First-principles data

PBE run on wurtzite aluminum nitride, +3% strain applied along the [112̄0] axis finished: mean electronic relative permittivity = 4.509, long-wavelength refractive index (mean over directions) = 2.123; vs observed: unstrained AlN (P63mc): electronic permittivity 4.6; unstrained AlN (wurtzite, P63mc): refractive index 2.15 (300 K, infrared)
GFN1-xTB (tight binding) run on rhombohedral ordered Sn₀.₂Ge₀.₁Si₀.₇ (space group R3m, No. 160), +3% biaxial strain parallel to (0001), zero out-of-plane strain finished: energy relative to the unstrained cell = 17.87 meV/atom, mean in-plane stress, positive in tension = 3.681 GPa
r²SCAN run on Li2CoCrF7 (space group C2/m) finished: largest spin moment on one atom = 2.900 μB
PBE+D3(BJ) run on monoclinic Mo₄S₃Se₂Te₃ (space group Pm, No. 6), +3% biaxial strain parallel to (001), zero out-of-plane strain finished: hole mass (harmonic mean over directions) = 0.990 m_e, energy relative to the unstrained cell = 21.57 meV/atom, mean in-plane stress, positive in tension = 5.532 GPa
r²SCAN run on monoclinic ScGa₂In₃N₆ (space group C2/m, No. 12), uniaxially strained by +3% along [001], zero transverse strain (remark: doubtful) finished: hole mass (harmonic mean over directions) = 0.617 m_e
HSE06 run on cubic Cs₂NaFeF₆ (space group Fm3̄m, No. 225) finished: theoretical band gap = 5.2 eV
Tersoff (force field) run on 4H-silicon carbide (space group P6₃mc, No. 186), ε_biax = +1.2% in the (0001) plane finished: volume = 11 Å³/atom; vs observed: unstrained SiC (24-layer polytype, R3m): volume 10.37 Å³/atom (diffraction)
PBEsol run on triclinic Ge₆STe₅ (space group P1, No. 1) finished: energy of formation = -0.1 eV/atom
mBJ run on monoclinic HfTi₂SiO₈ (space group C2/m, No. 12), ε_biax = +2% in the (001) plane finished: mean electron mass = 1.60 m_e
r²SCAN run on cubic Laves phase TiCo₂ finished: density of states within about 0.2 eV of the Fermi level = 1.282 states/eV per atom
PBE+D3(BJ) run on PbSnAs2 (space group R3m), -1.6% biaxial strain in the (0001) plane finished: volume = 33 Å³/atom
PBE run on ZnO (space group P42/mnm), +3% biaxial strain in the (001) plane finished: hole mass (harmonic mean over directions) = 0.393 m_e; vs observed: unstrained ZnO (wurtzite, P63mc): hole mass 0.59 m_e (single value)
PBEsol run on trigonal lutetium trifluoride (space group P3̄m1, No. 164), at p = 12 GPa (remark: without LO-TO splitting) finished: top optical phonon = 532 cm-1; vs observed: LuF3 (Pnma) at ambient pressure: highest zone-centre phonon 528 cm⁻¹ (295 K, polarized Raman)
PBE run on tetragonal titanium orthosilicate (space group I4₁md, No. 109), at p = 3 GPa finished: volume = 9 Å³/atom
LDA run on Ni4AuCuSn2 (space group R-3m), -1.5% uniaxial strain along [11-20] finished: volume = 13 Å³/atom
LDA+U run on tetragonal NaKNiF₄ (space group I4mm, No. 107), ε_biax = +2.4% in the (001) plane finished: theoretical band gap = 3.1 eV
LDA run on trigonal zirconium ditelluride (space group P3̄m1, No. 164), ε_biax = +2% in the (0001) plane finished: lowest optical phonon at the zone centre (negative if imaginary) = 103.8 cm⁻¹
PBEsol run on IrPtCu6 (space group P-6m2) finished: volume = 12 Å³/atom
vdW-DF-cx run on TiAg (space group Pm-3m) finished: density of states within about 0.2 eV of the Fermi level = 0.985 states/eV per atom, mean Fermi velocity = 2.872 10⁵ m/s, spin polarisation near the Fermi level = -0.41 %, largest spin moment on one atom = 0.716 μB
LDA run on rhombohedral ordered CdS₀.₆Se₀.₄ (space group R3m, No. 160) finished: volume = 25 Å³/atom
PBEsol run on tetragonal Pb₂TiO₄ (space group I4/mmm, No. 139) finished: theoretical band gap = 1.3 eV
LDA run on trigonal zinc(II) sulfide (space group P3m1, No. 156) (remark: doubtful: it includes the strain energy of another functional's geometry) finished: energy of formation = -0.6 eV/atom; vs observed: ZnS (sphalerite, F-43m): formation enthalpy -205.98 kJ/mol (298.15 K)
MACE-MPA-0 (machine-learned potential) run on Ga3Al2PAs4 (space group R3m) finished: volume = 23 Å³/atom
SCAN run on orthorhombic TiPtAl₂ (space group Pmc2₁, No. 26) finished: density of states within about 0.2 eV of the Fermi level = 0.732 states/eV per atom
PBE+D3(BJ) run on orthorhombic SiAsCl (space group Ima2, No. 46), at p = 1.5 GPa finished: lattice constant a = 5.650 Å, lattice constant b = 9.094 Å, lattice constant c = 5.634 Å, density = 3.176 g/cm³, mean distance to the nearest neighbour = 2.290 Å, shortest distance from Cl to its first shell of neighbours = 2.346 Å
PBEsol run on Fe3Si (space group Pm-3m) finished: density = 7.332 g/cm³, mean distance to the nearest neighbour = 2.502 Å, lattice constant a = 3.538 Å, mean distance from the Si site to its 12 nearest neighbours = 2.502 Å; vs observed: Fe3Si (Fm-3m): density 7.191 g/cm³ (single crystal, 293 K)
GW (G₀W₀@PBE) run on zincblende cadmium selenide, +1.5% biaxial strain parallel to (111), zero out-of-plane strain finished: theoretical smallest direct gap = 1.139 eV; vs observed: unstrained CdSe (zincblende, F-43m): band gap 1.7 eV (300 K)
LDA run on cubic ordered Sc₀.₇₅In₀.₂₅N (space group Pm3̄m, No. 221) finished: energy of formation = -1.7 eV/atom
PBEsol run on hexagonal AlNbC₂ (space group P6₃mc, No. 186) (remark: doubtful) finished: mean distance from the Al site to its 4 nearest neighbours = 2.043 Å
PBEsol run on LiInSi2O6 (space group Pmm2) finished: theoretical band gap = 1.9 eV
r²SCAN run on monoclinic Ti₃V₃C₂N₄ (space group C2/m, No. 12) finished: density of states within about 0.4 eV of the Fermi level = 0.491 states/eV per atom
LDA run on epsilon-iron (remark: doubtful) finished: density of states within about 0.2 eV of the Fermi level = 1.135 states/eV per atom, mean Fermi velocity = 3.881 10⁵ m/s